Computed values

When SrCa2Ti2O7 (I4/mmm) is calculated with HSE06, the volume per atom is 12.2 Å^3/atom.
We ran r2SCAN on chalcopyrite copper aluminum ditelluride and found that its volume per atom is 27.4 Å^3/atom.
We ran r2SCAN on SiN$_{2}$ (Pa-3) and found that its volume per atom is 7.3 Å^3/atom.
When Ba$_{8}$Ti$_{3}$Nb$_{4}$O$_{24}$ (P3m1) is calculated with r2SCAN+rVV10, the volume per atom is 13.9 Å^3/atom.
When SrZrSiO$_{5}$ (C2/c) is calculated with r2SCAN+rVV10, the volume per atom is 13.4 Å^3/atom.
When HfTaFe$_{4}$ (P-3m1) is calculated with r2SCAN, the volume per atom is 14.0 Å^3/atom.
We ran r2SCAN on Ca2AgTaO6 (P21/m) and found that its volume per atom is 12.9 Å^3/atom.
When TlCu3Se2 (C2/m) is calculated with r2SCAN, the volume per atom is 19.7 Å^3/atom.
We ran r2SCAN+U+rVV10 on Cr$_{2}$Ta$_{2}$O$_{11}$ (R-3m) and found that its volume per atom is 14.0 Å^3/atom.
When Mg2GeSiN4 (Pmn21) is calculated with HSE06, the volume per atom is 11.1 Å^3/atom.
We ran HSE06 on AgAsO2 (C2) and found that its volume per atom is 17.2 Å^3/atom.
We ran r2SCAN+rVV10 on Cd$_{8}$Zn$_{3}$IrTe$_{12}$ (P1) and found that its volume per atom is 32.2 Å^3/atom.
When langasite-type La$_{3}$Zn$_{3}$Ge$_{2}$SbO$_{14}$ is calculated with r2SCAN, the volume per atom is 13.7 Å^3/atom. When La3Zn3Ge2SbO14 (C2) is measured, the volume is 13.53 Å³/atom (diffraction).
When AgCu$_{2}$AsTe$_{4}$ (I-42m) is calculated with r2SCAN, the volume per atom is 28.0 Å^3/atom.
When RuNb$_{8}$Mo$_{3}$O$_{32}$ (P1) is calculated with r2SCAN, the volume per atom is 14.1 Å^3/atom.
When Ba3LaMn2O8 (Amm2) is calculated with r2SCAN, the volume per atom is 14.5 Å^3/atom.
We ran r2SCAN on MnP-type tungsten phosphide (Pnma) and found that its volume per atom is 14.5 Å^3/atom. As measured, WP (Pnma) has a volume of 14.39 Å³/atom (diffraction).
When Ba$_{2}$Ir$_{3}$O$_{8}$ (R-3m) is calculated with r2SCAN, the volume per atom is 15.3 Å^3/atom.
We ran r2SCAN on Sc2InTe4 (Cmcm) and found that its volume per atom is 29.8 Å^3/atom.
When U$_{2}$RhSi$_{3}$ (P6/mmm) is calculated with r2SCAN, the volume per atom is 19.4 Å^3/atom.
We ran r2SCAN+rVV10 on Cd$_{4}$Te$_{6}$O$_{13}$Cl$_{6}$ (P-1) and found that its volume per atom is 17.4 Å^3/atom. As measured, it has a volume of 17.57 Å³/atom (293 K, diffraction).
We ran r2SCAN on SrCaAg$_{2}$ (Pmma) and found that its volume per atom is 29.3 Å^3/atom.
When PbLa$_{3}$I$_{3}$ (I4$_{1}$32) is calculated with r2SCAN+rVV10, the volume per atom is 38.7 Å^3/atom. As measured, it has a volume of 37.55 Å³/atom (293 K, diffraction).
We ran r2SCAN on IrAg3 (Cmmm) and found that its volume per atom is 16.4 Å^3/atom.